Simulation summary

Cu1 Hf2 V3 (No. 166) was studied in GAM, where its D(E) averaged from about 0.2 eV below to about 0.2 eV above EF equals 1.171 states/eV per atom.

Te3 Y8 (No. 166) (at p = 2 GPa) was studied in r2SCAN meta-GGA, where its D(E) averaged from about 0.4 eV below to about 0.4 eV above EF equals 1.034 states/eV per atom.

Al1 Cu2 Ga4 In1 La2 (No. 25) was studied in DFT-LDA, where its D(E) averaged from about 0.2 eV below to about 0.2 eV above EF equals 0.302 states/eV per atom.

In experiments on C14H4Br10 (P-1) at ambient pressure, the volume is 17.65 Å³/atom (273 K, diffraction). C14H4Br10 (No. 2) (at p = 1 GPa) was studied in r²SCAN+D3(BJ), where its average volume per atom equals 16.3 Å3/atom.

Cu2 Ge1 Hg1 Se1 Te3 (No. 8) (-2.4% equibiaxial strain in (001)) was studied in DFT (PBEsol), where its D(E) averaged from about 0.2 eV below to about 0.2 eV above EF equals 0.082 states/eV per atom, its strain energy equals 6.143 meV atom⁻¹ and its average in-plane stress (σxx + σyy)/2 (tensile > 0) equals -1.538 GPa.

Within DFT (PBEsol), Al3 As2 In3 N4 (No. 156) is found to have a D(E) averaged from about 0.4 eV below to about 0.4 eV above EF of 0.150 states/eV per atom.

Within DFT (PBEsol), Mo1 Pt4 (No. 166) is found to have an average volume per atom of 15.0 Å3/atom.

Within LDA+U, lead iron tantalate (Pb2FeTaO6) (No. 123) (remark: not the ground state) is found to have a magnetic moment per atom of 0.50 μ_B/atom.